NiGaO3 in P6_3/mmc, No. 194, -1% biaxial strain parallel to (11-20) | SevenNet-0 (machine-learned potential) | volume 10 Å³/atom
Y2Sc2Ge2N in I4/mmm, No. 139 | HSE | volume 20 Å³/atom
gold(II) fluoride in Cmce, No. 64, under uniaxial strain of -1% in the [001] direction | HSE06+D3(BJ) | volume 16 Å³/atom
SrAuSb in P-6m2, No. 187, under uniaxial strain of +1.6% in the [11-20] direction | GGA-PBEsol | volume 28 Å³/atom; vs measured: unstrained SrAuSb (P63/mmc): volume 27.40 Å³/atom (diffraction)
Pd4Ga in Cmmm, No. 65 | HSE | volume 16 Å³/atom
NaZrO3 in C2/m | LDA | volume 13 Å³/atom
ordered Cd0.4Zn0.6Se in I-4m2, No. 119 | MACE-MPA-0 (machine-learned potential) | volume 26 Å³/atom
YScCTe in P-6m2, No. 187 | LDA | volume 19 Å³/atom
dipotassium peroxide in C2/m, No. 12 | r²SCAN | volume 19 Å³/atom; vs measured: KO (Cmce): volume 19.10 Å³/atom (diffraction)
BaSe3 in Cmcm | PET-OMAD-S (machine-learned potential) | volume 32 Å³/atom; vs measured: BaSe3 (P-421m): volume 28.15 Å³/atom (diffraction)
Zr2MoRh in P4/mmm, No. 123 | SCAN | volume 18 Å³/atom
Ru5Ni in P-6m2, +1.2% uniaxial strain along [1-100] | GGA-PBEsol | volume 13 Å³/atom